Simulation summary

compound & symmetry & system & theory & remark & result & experiment \\
\hline
chalcopyrite ZnSiP2 & I-42d & - & WC & - & calculated largest energy gap near the Fermi level 1.193 eV; calculated HOMO-LUMO energy gap ΔE$_{HL}$ 1.193 eV & band gap = 2.07 eV (chalcopyrite, 298 K, pseudodirect, possibly indirect) \\
monoclinic Ca$_3$LaTi$_4$O$_{12}$ (calcium lanthanum titanium oxide) & Pm, No. 6 & vanadium atom occupying a Ti lattice site (site 2 of 2), sublattice concentration 1/8 & PBEsol & doubtful: two programs disagree under PBEsol & maximum local spin moment 1.274 μB & - \\
orthorhombic CdS$_3$Se$_2$Zn$_4$ & Immm, No. 71 & - & PBEsol & - & formation energy from the elements -0.48 eV/atom & - \\
hexagonal intermetallic SrAg$_2$Al$_3$ & P6/mmm, No. 191 & Zn atom occupying an Ag lattice site, sublattice concentration 1/12 & PBEsol & doubtful & density of electronic states g(E) within roughly 0.4 eV on either side of the Fermi level 0.267 states/eV per atom & - \\
rhombohedral intermetallic SrNiCu$_2$ & R$\bar{3}$m, No. 166 & (10$\bar{1}$0) face, t$_{film}$ = 4.7 Å & HSE06 & - & density of electronic states g(E) within roughly 0.2 eV on either side of the Fermi level 0.314 states/eV per atom & - \\
orthorhombic Ga$_4$Sb$_2$SnTe & Fmm2, No. 42 & - & PBEsol & - & K$_0$ 46 GPa & - \\
BeP2 & C2/c & V substituting for P (site 1 of 5), 1 in 16 & HSE06 & - & substitution energy 2.63 eV & - \\
BaAg2Zn2 & I4/mmm & (100) surface, 7.1 Å film & PBEsol & - & surface energy 0.73 J/m² & - \\
Ni3AgAl4 & P4/mmm & (110) surface, 10.2 Å film & v2-sregTM & - & density of electronic states g(E) within roughly 0.2 eV on either side of the Fermi level 0.390 states/eV per atom & - \\
Mo$_2$S$_2$SeTe & - & As atom occupying a S lattice site (site 2 of 2) in a sheet, 25% As doping & r2SCAN & - & vertical distance between the top and bottom atoms 3.624 Å; average distance from the dopant site to its 3 nearest neighbors 2.501 Å; relative change in area per atom 3.163 % & - \\
orthorhombic Al$_{10}$MoNb$_2$Pt$_2$W & Fmm2, No. 42 & - & PBEsol & - & formation energy from the elements -0.44 eV/atom & - \\
Mn9Fe3Co2Ge2 & Pm & - & MACE-MPA-0 (machine-learned potential) & - & volume 11.8 Å³ per atom & - \\
Nb7Ir6 & R-3m & - & HSE06 & - & density of electronic states g(E) within roughly 0.4 eV on either side of the Fermi level 0.670 states/eV per atom & - \\
B1 InSe & - & (001) face, t$_{film}$ = 14.5 Å & LDA & doubtful: it includes the strain energy of another functional's geometry & surface energy 0.41 J/m² & - \\
monoclinic Al$_4$As$_2$CdP$_2$S & Pm, No. 6 & - & HSE06 & - & energy at which optical absorption first reaches 10 per micrometre 3.774 eV; reflectance R at λ = 589 nm 23.07 %; RI at 589 nm 2.848; extinction coefficient at 589 nm 0.000; RI at 193 nm 1.992; extinction coefficient at 193 nm 2.696 & - \\
trigonal CsGaBiH (cesium gallium bismuth hydride) & P3m1, No. 156 & (11$\bar{2}$0) face, t$_{film}$ = 13.6 Å & LDA & - & E$_{vac}$ − E$_{VBM}$ 3.86 eV & - \\
tetragonal NaMgSb (sodium magnesium antimonide) & P4/nmm, No. 129 & - & r2SCAN & - & lattice parameter along the a axis 4.641 Å; lattice constant c 7.635 Å & a = 4.653, c = 7.64 Å (diffraction) \\
tetragonal AsPSi$_2$TaV & P4mm, No. 99 & - & PBEsol+DMFT & - & largest screened d-shell local moment in the paramagnetic phase 0.094 μB; largest instantaneous d-shell magnetic moment 1.790 μB; quasi-particle mass in units of the bare band mass 1.093 & - \\
rhombohedral MgHg$_2$Zn$_2$Te$_5$ (magnesium mercury zinc telluride) & R3m, No. 160 & - & r2SCAN & - & volume 32.3 Å³ per atom & - \\
MnFe2Ni3 & P4/nmm & (100) surface, 5.2 Å film & PBEsol & - & work function Φ 4.73 eV & - \\
Cd2SeTe & P4/nmm & (100) surface, 6.2 Å film & vdW-DF3-opt2 & doubtful: it includes the strain energy of another functional's geometry & surface energy 0.60 J/m² & - \\
rhombohedral Sb$_2$Se$_2$Te & R$\bar{3}$m, No. 166 & Nb atom occupying a Sb lattice site, sublattice concentration 1/14 & HSE06 & - & calculated HOMO-LUMO energy gap ΔE$_{HL}$ 0.608 eV; total spin magnetic moment of the cell 2 μB; maximum local spin moment 1.314 μB & - \\
monoclinic intermetallic FeIr$_5$ & Cm, No. 8 & (010) face, t$_{film}$ = 4.1 Å & HSE06 & - & total magnetic moment per atom 0.74 μ_B/atom & - \\
rhombohedral intermetallic Nb$_2$V$_3$Al & R$\bar{3}$m, No. 166 & W atom occupying a vanadium lattice site, sublattice concentration 1/12 & LDA & - & density of electronic states g(E) within roughly 0.4 eV on either side of the Fermi level 1.055 states/eV per atom & - \\